DFT results

L12 PdAu3 (#221) by PBE → computed electronic band gap 0.00 eV
calcium acetylide-I (#139), at 10 gigapascals by r2SCAN+D3(BJ) → computed electronic band gap 1.03 eV
CsO3Cl (R3m), on the lattice of RbO3Cl by B3LYP → computed electronic band gap 7.07 eV
ordered Sc0.5Al0.5N (#123), [110] axis strained uniaxially by +1.2% by B3LYP → computed electronic band gap 2.29 eV
rock-salt InN (Fm-3m) by PBE (remark: doubtful: so small a gap may close between the k-points) → computed electronic band gap 0.05 eV [experiment: InN (phase not stated): band gap = 0.7 eV (298 K, low doping, approximate)]
SrAs2O6 (#162) by GW (G0W0 from PBEsol) → computed electronic band gap 5.83 eV
NbTi2CN2 (#139) by PBEsol → computed electronic band gap 0.00 eV
Y2C (R-3m) by PW91 → computed electronic band gap 0.00 eV [experiment: band gap = 0 eV (metallic, no gap)]
antiperovskite La3AlN (Pm-3m), on the lattice of La3InN by RPBE → computed electronic band gap 0.00 eV
fluorite cadmium(II) fluoride, at 12 gigapascals by GW (G0W0 from PBE) → computed electronic band gap 5.86 eV [experiment: CdF2 (Fm-3m) at ambient pressure: band gap = 8.0 eV (approximate value)]
B1 barium sulphide by revTPSS → computed electronic band gap 2.24 eV [experiment: band gap = 3.81 eV (NaCl type, single crystal, 2 K, indirect, X conduction band to Γ valence band)]
GaP (gallium(III) phosphide) by PBEsol → computed electronic band gap 1.46 eV [experiment: band gap = 2.3 eV (zinc-blende, indirect)]
cubic barium difluoride (#225) by HSE06@PBE → computed electronic band gap 8.96 eV [experiment: band gap = 10.5 eV]
beryllium zinc sulfide BeZnS2 (#115) by GW (G0W0 from PBE) → computed electronic band gap 4.18 eV
Cu-Al compound CuAl3 (#221) by r2SCAN → computed electronic band gap 0.00 eV
c-boron monoarsenide by GW (G0W0 from PBE) → computed electronic band gap 1.78 eV [experiment: band gap = 1.82 eV (zincblende)]